Calculated properties

formula & space group & system & theory & volume [Å³ per atom] & experimental value \\
\hline
hexagonal SnHg$_5$Eu$_2$Ba$_3$ & P-6m2 & - & PBE+U & 34.7 & - \\
TiW & Pmmn & - & GGA-PBEsol & 16.0 & - \\
rutile SnO2 & P42/mnm & -2% biaxial strain in the (001) plane & MACE-MPA-0 (machine-learned potential) & 12.2 & unstrained SnO2 (P42/mnm): volume 11.92 Å³/atom (diffraction) \\
cubic ordered Mg$_{0.5}$Cd$_{0.5}$ & Fd-3m & - & PET-OMat-S (machine-learned potential) & 21.9 & Mg0.5Cd0.5 (Pmma): volume 21.31 Å³/atom (diffraction) \\